Calculated properties

orthorhombic YInO₃ (+1.5% shear deformation between [001] and [010]) was studied in r2SCAN meta-GGA (remark: without LO-TO splitting), where its highest phonon wavenumber at q = 0 (without LO–TO splitting) equals 630 cm⁻¹. Experiment gives unstrained YInO3 (P63cm) a highest zone-centre phonon of 611 cm⁻¹ (powder, 295 K, Raman). SrAgCuSi₂ [F222] was studied in GGA-PBEsol, where its calculated Eg equals 0.0 eV. Zn₆S₃Se₂Te [P3m1] ((0001) in-plane biaxial strain of +0.75%) was studied in GGA-PBEsol, where its atomic volume equals 22 Å³/atom. Within r2SCAN+D3(BJ)-ATM, CaSn3O4 [P-62c] is found to have an atomic volume of 17 Å³/atom. TiZrTaSe₆ [P3m1] was studied in rVV10, where its atomic volume equals 24 Å³/atom. Within EAM (force field), Ta₁₀MoW [C2/m] ((001) in-plane biaxial strain of -1.5%) (remark: without LO-TO splitting) is found to have a highest phonon wavenumber at q = 0 (without LO–TO splitting) of 209 cm⁻¹. Within r2SCAN meta-GGA, L12 TiIr₃ [Pm-3m] ((111) in-plane biaxial strain of -2%) (remark: without LO-TO splitting) is found to have a highest phonon wavenumber at q = 0 (without LO–TO splitting) of 242 cm⁻¹. MgY₄Se₇ [Cm] was studied in mBEEF, where its reciprocal of the direction-averaged inverse hole effective mass equals 0.556 m_e. Sn₃SiGe₄ [Cm] (uniaxially strained by -1.5% along [001]) was studied in AM05, where its D(E) averaged from about 0.2 eV below to about 0.2 eV above EF equals 0.103 states/eV per atom. MgScSe2 [R-3m] was studied in GGA-PBEsol, where its elastic tensor component C13 equals 50.52 GPa, its elastic tensor component C33 equals 118.5 GPa, its elastic tensor component C44 equals 54.78 GPa, its orientationally averaged unscreened plasma frequency equals 3.553 eV, its bare in-plane plasma frequency ωp,ab equals 3.813 eV and its intraband plasma frequency ωp (E ∥ c) equals 2.964 eV. Within GW (G₀W₀@r2SCAN), Na₃LiZr₂Se₆ [C2/m] is found to have a calculated Eg of 2.4 eV. Mg₂Zn₂S₃Te [P3m1] (under 4 GPa) was studied in HSE06 hybrid DFT, where its frequency of the lowest Γ-point optical mode (negative values denote imaginary frequencies) equals 34.11 cm⁻¹. NbRu2In [I4/mmm] was studied in HSE12s, where its atomic volume equals 16 Å³/atom. Within GAM, Cs₂Ni₄Se₃S [Amm2] is found to have a D(E) averaged from about 0.2 eV below to about 0.2 eV above EF of 1.160 states/eV per atom. ZrO2 [Pca21] was studied in r2SCAN meta-GGA, where its a equals 5.287 Å, its unit cell dimension b equals 5.073 Å, its cell length c equals 5.098 Å, its density ρ equals 5.986 g/cm^3, its mean NN distance equals 2.068 Å and its shortest O–neighbor distance in the first coordination shell equals 2.038 Å. In experiments on it, a = 5.26, b = 5.068, c = 5.077 Å (diffraction, on the paper's own axes). In experiments on ZrO2 (phase not stated), the density is 5.76 g/cm³. Within GGA-PBEsol, Al₃B₂P₅ [R3m] (remark: doubtful) is found to have an average ε∞ of 9.574, a mean phonon thermal conductivity κph at a temperature of 300 K of 29.83 W/(m·K), a κph(300 K) perpendicular to the c axis of 33.50 W/(m·K), a lattice thermal conductivity (κxx + κyy + κzz)/3 at 300 K with one isotope per element of 30.04 W/(m·K) and a long-wavelength index of refraction (isotropic average) of 3.094.